1. Nb6AlSb (Pm-3): GGA-PBEsol density 8.37 g/cm^3, signed distance to the hull of all other phases (positive above) 31 meV atom⁻¹, N(EF) 1.66 per eV per atom
2. HgZnI4 (I-4): DFT-LDA volume 35.5 Å³ per atom
3. Cs2InHfV3O12 (P213): r²SCAN+U ΔHf -2.63 eV per atom
4. PtRhSb (Pnma): r²SCAN+rVV10 ΔHf -0.31 eV per atom
5. AsCuOY (P4/nmm), wavelength: 1064, thickness: 10: r²SCAN minimum plasma energy over polarizations 1.48 eV, intermediate-to-maximum principal plasma frequency ratio 1, energy width ΔE of the transparent range above the lowest plasmon resonance 0.42 eV, reflectance R at λ = 1064 nm 63 %, negative of the ratio of the real to the imaginary part of the permittivity at 1064 nm 1.90, L* colour parameter 52
6. (001)-oriented ordered Hf2In0.5Ga0.5C surface (Pmma): r²SCAN specific surface energy 1.95 J m-2
7. P4Th3 (I-43d): HSE theoretical energy gap 0.64 eV [observed: band gap 0.44 eV (experimental value quoted from Schoenes et al.)]
8. (210)-oriented BeO3Th surface (Pm-3m): r²SCAN (remark: may be polar) specific surface energy 1.66 J m-2
9. GeHgS (Cmc2_1): r²SCAN+rVV10 ΔHf -0.13 eV per atom
10. cubic perovskite BaO3Si (Pm-3m): r²SCAN0, of the electrons alone, at long wavelengths birefringence 0.000, real part of the refractive index 1.975 [observed: BaO3Si (P212121): refractive index 1.67]
11. Ba5BiC6H6TeIF10 (P3): rev-vdW-DF2 volume 16.8 Å³ per atom
12. C2ClTi3 (P-3m1): phonons alone in PBEsol, at 300 K 300 K mean free path of conduction electrons 4.5 nm